First-principles data

Crystal	Symmetry	Case	Theory	ΔE_f [eV per atom]	expt.
FeGa3	P42/mnm	-	r²SCAN	-0.1	formation enthalpy -99.2 kJ/mol (powder, 298 K, direct synthesis calorimetry)
F4FeNa	P-3, no. 147	-	r²SCAN	-2.7	-
FeGaO2(OH)2	Fdd2	-	r2SCAN+U	-1.6	-
Na2PdBr4	P21/c	-	r2SCAN+rVV10	-1.2	-
scheelite-type IO4Rb	-	-	PBE0	-0.6	-
LiScTe2	P-3m1, no. 164	-	r2SCAN+rVV10	-1.4	-
IrTi3	Cccm, no. 66	ISPIN = 1	PBE	-0.6	-
SrClF	R-3m	-	HSE06+D3	-3.4	-
AlNiTi	Cmcm, no. 63	-	r²SCAN	-0.5	-
Li6PdSn	Fm-3m, no. 225	-	r²SCAN	-0.3	-
BeF4K2	F-43m, no. 216	-	HSE06	-2.9	-
CsVP2S7	C2	-	r²SCAN	-0.8	-
Li3PS4	Pmn21, no. 31	-	PBE	-1.0	-
BaP4Rh2	I4/mmm, no. 139	-	r²SCAN	-0.9	-
Rb3Tl2Gd3O8	R3m	-	PBE	-2.1	-
Cl4Cs2Hg	I4/mmm, no. 139	-	HSE06	-1.5	-